Simulation summary

| crystal | space group | system | expt. | functional | remark | result |
|---|---|---|---|---|---|---|
| Hf2Zr3C2N3 | R3m | - | - | DFT (LDA) | doubtful | density of states within about 0.4 eV of the Fermi level 0.227 states/eV per atom |
| ordered Sn0.5Ge0.5S0.75Se1.25 | - | atomically thin sheet | - | rev-vdW-DF2 | - | calculated widest gap near the Fermi level 0.409 eV; calculated gap between filled and empty levels 0.409 eV |
| trigonal CaZn2P2 | P-3m1 | - | a = 4.038, c = 6.836 Å (trigonal P-3m1 Zintl phase, powder X-ray diffraction refinement) | DFT-r2SCAN | - | lattice constant a 4.014 Å; lattice constant c 6.822 Å |
| orthorhombic CaRhZn | Pnma | (010) facet, 13.1 Å film | - | DFT-r2SCAN | - | density of states within about 0.2 eV of the Fermi level 0.408 states/eV per atom |
| orthorhombic Cs2Mn3Se4 | Ibam | - | - | DFT-r2SCAN | not the ground state | lattice constant a 6.286 Å; lattice constant b 12.12 Å; lattice constant c 14.67 Å |
| tetragonal Mn2FeCo | I-4m2 | - | - | SevenNet-0 (machine-learned potential) | without LO-TO splitting | top optical phonon 251 cm⁻¹ |
| β-MoNi4 | - | - | Ni0.8Mo0.2 (alloy, Fm-3m): Young's modulus 189 GPa (film, electrodeposited, 29 wt% Mo, about 6 nm grains, nanoindentation) | DFT-PBEsol | - | density of states within about 0.4 eV of the Fermi level 1.078 states/eV per atom; shear modulus (Hill average) 102.8 GPa; Young's modulus (Hill average) 271.8 GPa; elastic constant C11 359.6 GPa; elastic constant C12 187.1 GPa; elastic constant C13 212.3 GPa |
| PdPt3Sn8 | Pm-3m | - | - | r²SCAN-L | - | volume 23.3 Å³ per atom |
| tetragonal Ag2AuVS4 | I-42m | (100) facet, 13.8 Å film | - | DFT-HSE06 | doubtful: it includes the strain energy of another functional's geometry | surface energy 0.15 J/m² |
| orthorhombic YScNi2Zn | Imm2 | (010) facet, 10.4 Å film | - | SOGGA | - | calculated band gap 0.00 eV |
| tetragonal YPdAl5 | P4/mmm | neutral H at an interstitial site, 28-atom cell | - | SCAN+rVV10 | - | density of states within about 0.4 eV of the Fermi level 0.275 states/eV per atom |
| hexagonal Mg6MnGa2 | P-62m | (10-10) facet, 6.9 Å film | - | DFT-r2SCAN | not the ground state | mean distance to the nearest neighbour 2.868 Å; distance between the film's outermost nuclei 5.109 Å; shortest distance between two atoms 2.826 Å |
| cubic MnFe15 | Pm-3m | - | - | DFT-PBEsol | - | density of states within about 0.4 eV of the Fermi level 0.989 states/eV per atom; spin polarisation near the Fermi level 38.12 %; largest spin moment on one atom 2.334 μB |
| Al3AsSb2 | P63mc | - | - | HSEsol | - | calculated band gap 0.94 eV |
| trigonal Si4CGe3 | P3m1 | (11-20) facet, 9.2 Å film | - | DFT-HSE06 | doubtful: it includes the strain energy of another functional's geometry | surface energy 0.51 J/m² |
| orthorhombic Ti3Ru4Al | Pmmm | Fe dopant on a Ru site (next to 4 Al and 4 Ti), 1 in 16 | - | DFT-PBEsol | - | substitution energy 0.71 eV |
| tetragonal MgMnAu2 | P4/mmm | - | - | DFT-PBEsol | - | volume 16.5 Å³ per atom |
| ZrTi5C6 | P-3m1 | - | - | DFT (LDA) | - | density of states within about 0.4 eV of the Fermi level 0.169 states/eV per atom |
| cubic UGe3 | Pm-3m | - | a = 4.205 Å (ordered Cu3Au type), density 10.245 g/cm³ (Cu3Au type, X-ray) | DFT-r2SCAN | - | lattice constant a 4.182 Å; density 10.35 g/cm³; mean distance to the nearest neighbour 2.957 Å; shortest distance between two atoms 2.957 Å |
| trigonal ordered Rb0.5K0.5CdAs | P-3m1 | - | - | HISS | - | mean electron mass 0.06 electron masses |
| monoclinic ordered Cd0.6Zn0.4S0.2Se0.8 | Cm | neutral interstitial Zn, 30-atom cell, from the pure elements | - | DFT-r2SCAN | - | defect formation energy 2.26 eV |
| rhombohedral CoPt2Cu | R3m | (11-20) facet, 8.0 Å film | - | DFT-PBEsol | - | work function 5.02 eV |
| trigonal SrCuO6I | P312 | (11-20) facet, 10.3 Å film | - | DFT-r2SCAN | - | mean distance to the nearest neighbour 1.910 Å; distance between the film's outermost nuclei 10.02 Å; shortest distance between two atoms 1.779 Å |
| tetragonal ordered MoGe0.5Si1.5 | P4mm | Ga dopant on a Ge site, 1 in 4 | - | vdW-DF3-opt2 | - | density of states within about 0.4 eV of the Fermi level 0.227 states/eV per atom |